crystal	space group	case	expt.	functional	remark	result
tetragonal Sr2CaBN3 (211)	P4/mmm	-	-	r2SCAN meta-GGA	-	surface formation energy 0.8 J/m2
chalcopyrite MgSiAs2	-	-	band gap 1.83 eV	HSE06 hybrid DFT	-	calculated E_g^dir 1.80 eV
tetragonal MgAs2	I4_122	-	-	Boltzmann equation in r²SCAN	-	ratio of coherence conductivity κ_c to total lattice thermal conductivity κ_L at 300 K (BTE with the r2SCAN functional) 1.00 %; anisotropy factor κ_lat(max)/κ_lat(min) at T = 300 K from the BTE with the r2SCAN meta-GGA 1.47; lowest directional κ_L at 300 K (r2SCAN, phonon BTE) 6.24 W/(m·K); mean relative spectral width of the phonon modes at 300 K from Boltzmann transport theory at the r²SCAN level 0.80 %; orientation-averaged phonon thermal conductivity at 300 K from r²SCAN Boltzmann transport calculations 7.22 W/(m·K); average lattice thermal conductivity at 300 K for a grain size of 50 nm (r2SCAN) 3.3 W/(m·K)
orthorhombic BaCdF4	Cmc2_1	-	-	r²SCAN+rVV10	-	splitting between the lowest and next conduction bands at the conduction band minimum 2.43 eV; smallest energy separation to the next band among states near the valence band maximum 0.00 eV; smallest principal effective mass of holes 0.75 mₑ; abs(E_v↑ − E_v↓) 0.00 eV; energy separation between the highest and second-highest valence bands at the VBM k-point 0.03 eV
orthorhombic ZnGaSnSb3	Imm2	-	-	r²SCAN+rVV10	-	density ρ 5.66 g/cm^3; energy above the convex hull of competing phases 32 meV per atom; atomization energy per atom 2.85 eV/atom; density of states at the Fermi energy 0.00 per eV per atom
Zr3GeO8	I-42m	-	-	r2SCAN meta-GGA	-	calculated band-gap energy 4.6 eV
orthorhombic Sr2Ge	Pnma	element: Ge	-	r²SCAN, with a core hole	-	average Ge 3d5/2 core-electron binding energy (CEBE) in the core-hole approach 27.59 eV; largest Ge 3d5/2 core-level shift between any two sites 0.00 eV
Hf4GaN2	P63/mmc	(20-21) surface	-	r2SCAN meta-GGA	-	surface formation energy 1.9 J/m2
tetragonal Cd2SnGeP4	I-4	-	-	r2SCAN meta-GGA	-	mean atomic volume 24 Å³ per atom
tetragonal CoSe	P4/nmm	-	CoSe (P63/mmc): cohesive energy 721 kJ/mol (heats of formation); CoSe (hexagonal, P63/mmc): density 7.65 g/cm³ (298 K)	r²SCAN+rVV10	-	density ρ 6.19 g/cm^3; energy above the convex hull of competing phases 104 meV per atom; atomization energy per atom 4.02 eV/atom; density of states at the Fermi energy 0.74 per eV per atom
tetragonal NiTaO4	I4_1md	-	-	r2SCAN meta-GGA	-	density ρ 7.91 g/cm^3; energy above the convex hull of competing phases 54 meV per atom; atomization energy per atom 6.16 eV/atom
tetragonal Ag6GeO4(SO4)	I4_1/amd	-	-	r2SCAN meta-GGA	-	bulk modulus B_0 80 GPa
beta-VTeO4	P2_1/c	temperature: 300	-	Boltzmann equation in PET-OMat, on a structure that the potential relaxed and DFT didn't	without scattering by spins	isotropic average of the lattice thermal conductivity κ_l at 300 K from MLP-based BTE calculations 2.47 W/(m·K); BTE-calculated κ_latt in the direction of easiest heat flow at 300 K (ML interatomic potential) 3.72 W/(m·K); κ_L along the lowest-κ direction at 300 K (MLIP, BTE) 1.24 W/(m·K); κ_ph anisotropy ratio (max/min, 300 K, MLFF + BTE) 3.00; directionally averaged lattice thermal conductivity κ_L of the isotopically pure crystal at 300 K from the phonon BTE with an ML potential 2.48 W/(m·K); MLIP lattice thermal conductivity in the a direction at 300 K from the phonon BTE 1.28 W/(m·K)
tetragonal Fe7Ni5	P4/mmm	-	-	r2SCAN meta-GGA	-	shear modulus of elasticity 37 GPa; modulus of elasticity in tension 105 GPa
M-YTaO4	-	-	formation enthalpy -2067 kJ/mol, or -3.571 eV/atom (powder, 298 K, oxide melt solution calorimetry)	r2SCAN meta-GGA	-	heat of formation -3.6 eV/atom
Ba3Zr2S7	I4/mmm	-	Ba3Zr2S7 (P42/mnm): band gap 1.28 eV (single crystal, 295 K, photoluminescence peak)	HSE06 hybrid DFT	-	calculated E_g^dir 1.57 eV
orthorhombic AgMgGaSe3	C222	-	-	an optimally tuned hybrid (PBE-based, with a spin-orbit correction)	-	calculated difference between the minimum direct gap and the fundamental gap with the optimally tuned hybrid functional 0.00 eV
orthorhombic YScSe3	Cmcm	-	-	r2SCAN meta-GGA	-	shear modulus of elasticity 31 GPa; modulus of elasticity in tension 82 GPa
rhombohedral MgNi4O8	R-3m	-	-	Boltzmann equation in r²SCAN+U	without scattering by spins	r2SCAN+U Boltzmann-transport phonon thermal conductivity anisotropy factor (highest/lowest direction) at T = 600 K 4.65; lattice thermal conductivity along the least conductive direction at 600 K (BTE, r2SCAN+U) 4.16 W/(m·K); average lattice thermal conductivity at 600 K (r2SCAN+U) 14.3 W/(m·K)
ScAsTe	Pnma	-	-	r²SCAN+rVV10	-	calculated E_g^dir 0.38 eV
tetragonal Mg2HgCdTe4	I-42m	-	-	HSE06 hybrid DFT	-	calculated E_g^dir 1.85 eV
monoclinic La2CrO6	C2/c	-	band gap 2.39 eV (powder, diffuse reflectance absorption edge)	DD-r²SCANH with spin-orbit coupling	-	calculated band-gap energy 3.9 eV
double perovskite La2MgGeO6 (02-21)	-	-	-	r2SCAN meta-GGA	-	surface formation energy 1.4 J/m2
monoclinic TiV2O6	Cm	-	-	HSE06 hybrid DFT	without scattering by spins	a-axis lattice thermal conductivity at 300 K (BTE, HSE06) 6.63 W/(m·K); b-axis lattice thermal conductivity at 300 K (HSE06, phonon BTE) 9.87 W/(m·K); HSE06 lattice thermal conductivity κ_lat in the c direction at 300 K from the phonon Boltzmann equation 8.95 W/(m·K); mean phonon thermal conductivity κ_ph at 300 K for isotopically pure material (Boltzmann transport, HSE06) 8.25 W/(m·K); HSE06 BTE lattice thermal conductivity κ_L in the best-conducting direction at 300 K 9.87 W/(m·K)